Computed values

Crystal & Symmetry & System & Method & Remark & Result & measured \\
\hline
rhombohedral Cd6S5Te & No. 146 & +0.5% strain applied along the [1-100] axis & Stillinger-Weber (force field) & - & average volume per atom 26.3 Å^3/atom & - \\
monoclinic MgBePb4S6 & No. 8 & - & DFT (r2SCAN) & - & ΔHf -0.84 eV per atom & - \\
Li2Ta2SeTe3 & P3m1 & - & DFT (PBEsol) & - & electron band mass 0.41 m0 & - \\
Nb4Ru4CN3 & Amm2 & - & PET-MAD-S 1.6 (machine-learned potential) & - & average volume per atom 12.0 Å^3/atom & - \\
tetragonal Ta5Nb2 & No. 139 & biaxially strained by -4.5% in the (001) plane & DFT (r2SCAN) & doubtful: the average over energy may be far from the value at the Fermi level itself, and can even change the other way & average DOS within approximately ±0.2 eV of the Fermi level 1.270 states/eV per atom & - \\
monoclinic InAu2SnBi & No. 12 & - & DFT (r2SCAN) & - & ΔHf -0.10 eV per atom & - \\
orthorhombic nickel selenate (NiSeO4) & No. 63 & - & DFT (PBEsol) & not the ground state & GH 46.73 GPa; Young's modulus E in the Hill approximation 118.3 GPa; maximum local spin moment 1.582 μ_B; isotropic Poisson ratio (VRH) 0.266; polycrystalline longitudinal sound velocity 5.479 km/s; polycrystalline transverse sound velocity 3.093 km/s & - \\
rhombohedral GeBiTe3 & No. 148 & fixed GeSbTe3 cell & v2-sregTM & - & calculated bandgap energy 0.38 eV & - \\
orthorhombic TiPd martensite & - & - & DFT (r2SCAN) & - & average volume per atom 15.5 Å^3/atom & TiPd (Pm-3m): volume 16.08 Å³/atom (diffraction) \\
rhombohedral CrAl2Mo2C5 & No. 160 & - & DFT (r2SCAN) & - & average DOS within approximately ±0.2 eV of the Fermi level 0.459 states/eV per atom; spin polarisation in the vicinity of the Fermi level 16.59 %; maximum local spin moment 2.100 μ_B & - \\
monoclinic AgCu2In5 & No. 8 & - & DFT (PBEsol) & - & average volume per atom 20.0 Å^3/atom & - \\
orthorhombic TiTaCo4Ir2 & No. 25 & - & DFT (PBEsol) & - & GH 147.6 GPa; Young's modulus E in the Hill approximation 375.3 GPa; isotropic Poisson ratio (VRH) 0.272; polycrystalline longitudinal sound velocity 5.762 km/s; polycrystalline transverse sound velocity 3.226 km/s; ΘD (elastic) 461.5 K & - \\
cubic Pt7Pb & No. 225 & - & SCAN & - & average volume per atom 15.7 Å^3/atom & - \\
cubic lead scandium niobate & - & - & LAK & - & average volume per atom 14.0 Å^3/atom & - \\
Ba2TlNbO6 & R-3 & +0.8% uniaxial strain along [0001] & MACE-MPA-0 (machine-learned potential) & - & energy difference ΔE with respect to the unstrained lattice 0.413 meV atom⁻¹; stress along the uniaxial loading direction (positive for tension) 1.053 GPa & - \\
triclinic ordered Sc0.4In0.2Ga0.4N & No. 2 & ordered, space group P-1, 56% unlike pairs & PET-OMAD-S (machine-learned potential) & - & polycrystalline transverse sound velocity 4.255 km/s; ΘD (elastic) 635.6 K & - \\